Within DFT-r2SCAN, In5P3Sb2 in Imm2, no. 44 is found to have a calculated electronic band gap of 0.00 eV.
Within HSE06@PBE, the point defect Vac_O^{0} (site 2 of 2) in silicon(IV) oxide (SiO2) in P6322, no. 182 (36-site supercell) is found to have a calculated widest gap in the density of states around E_F of 6.805 eV and a calculated occupied-unoccupied gap of 6.805 eV. As measured, undoped SiO2 (hexagonal, P3121) has a band gap of 8.9 eV (direct).
The point defect N_C (4-fold site) in rhombohedral tetraaluminium tricarbide (doped at 1 in 12, biaxially strained by -1.5% in the (0001) plane) was studied in PBE0 (remark: doubtful), where its net spin magnetic moment per cell equals 0.000 μ_B and its maximum local spin moment equals 0.000 μ_B.
The point defect Vac_Mo^{0} (site 1 of 2) in WMo2S6 in Cm, no. 8 (27-site supercell) was studied in vdW-DF-cx, where its net spin magnetic moment per cell equals 0.002 μ_B and its maximum local spin moment equals 0.000 μ_B.
orthorhombic tungsten monophosphide(100) (d_slab = 8.6 Å) was studied in DFT-PBE, where its work function equals 4.94 eV.
CeNiAs in P63/mmc, no. 194 was studied in DFT-PBEsol, where its atomic volume equals 18.5 Å^3/atom.
The point defect Au_Pd in ThPd in Pnma, no. 62 (on 1 of 16 sublattice sites) was studied in DFT-PBEsol, where its density of states within about 0.4 eV of the Fermi energy equals 0.889 states/eV per atom.
KO3Br in R3m was studied in DFT (LDA), where its calculated E_g^dir equals 3.723 eV.
AgInTe2 in I-42d was studied in SevenNet-l3i5+D3(BJ) (machine-learned potential), where its single-crystal elastic constant C44 equals 12.61 GPa, its ν (Hill average) equals 0.386, its isotropic aggregate V_P equals 2.950 km/s, its shear sound speed (polycrystalline) equals 1.269 km/s and its θ_D^el equals 132.6 K. Measurements on AgInTe2 (I-42d) find a longitudinal speed of sound of 3.125 km/s (polycrystal, 295 K, ultrasonic pulse-echo), a transverse speed of sound of 1.516 km/s (diamond-like, ceramic, ultrasonic resonance interference) and a Debye temperature of 155.9 K (extrapolated to 0 K).
A (001) film of TiC (about 11 Å thick) was studied in vdW-DF2, where its calculated electronic band gap equals 0.00 eV.
The (001) surface of AuGa in Pnma (9.4 Å film) was studied in PBEsol+D3 (remark: doubtful: it includes the strain energy of another functional's geometry), where its surface energy equals 1.52 J/m².
Hf2ZrSe3Te3 in Cm, no. 8 was studied in DFT-PBEsol, where its density of states within about 0.2 eV of the Fermi energy equals 0.225 states/eV per atom.
SrPbS2O8 in Pmc21, no. 26 was studied in DFT-PBE, where its ΔH_f equals -1.84 eV atom⁻¹.
Within DFT-PBEsol, B11 TiCu(110) (d_slab = 8.8 Å) is found to have a work function of 3.99 eV.
The point defect C_Nb^{0} in TaNb2C3 in I4/mmm, no. 139 (30-atom cell, μ_i = μ_i(pure element)) was studied in PET-OMAD-S (machine-learned potential), where its formation enthalpy equals 8.02 eV.
Sn2GeSeTe2(11-20) in P3m1, no. 156 (d_slab = 8.5 Å) was studied in DFT-PBEsol, where its electron affinity (EA) equals 4.08 eV.